Calculations on K2FeCl6 (Fm-3m) with DFT (PBE) yield a largest atomic moment of 3.27 μB and a magnetisation of 0.19 T. With DFT (r2SCAN), we obtain for Sr3Be2O5 (P2_1/c) an electronic permittivity by r2SCAN of 3.18. Calculations on Ag2ZnSnS4 (I-4) with hybrid DFT (HSE06) yield a computed least direct gap of 1.64 eV. With DFT (r2SCAN), we obtain for Li3AgO2 (Iba2) an energy of formation of -1.5 eV/atom. Measurements on ScCu (Pm-3m) find a volume of 17.26 Å³/atom (diffraction). With r2SCAN+rVV10, we obtain for B2 ScCu (Pm-3m) a volume of 17 Å³/atom. Calculations on CrMoO4 (P1) with r2SCAN+U yield a largest atomic moment of 2.35 μB, a magnetisation of 0.73 T, a size of the spin polarisation at Fermi level of 100 % and a lead of parallel spins over the best other order of 17.3 meV per magnetic atom. With r2SCAN+U, we obtain for Rb2MoBr4 (P4/mmm) a volume of 39 Å³/atom. With the learned potential PET-MAD, at its own relaxed structure and not DFT's, we obtain for CsPt2HgCd2 (Cmmm) a volume, as a learned potential alone relaxes it of 25.72 Å³ per atom, a formation energy, as a learned potential alone relaxes it of -0.278 eV per atom and an energy above rivals, as a learned potential alone relaxes it of 94 meV per atom.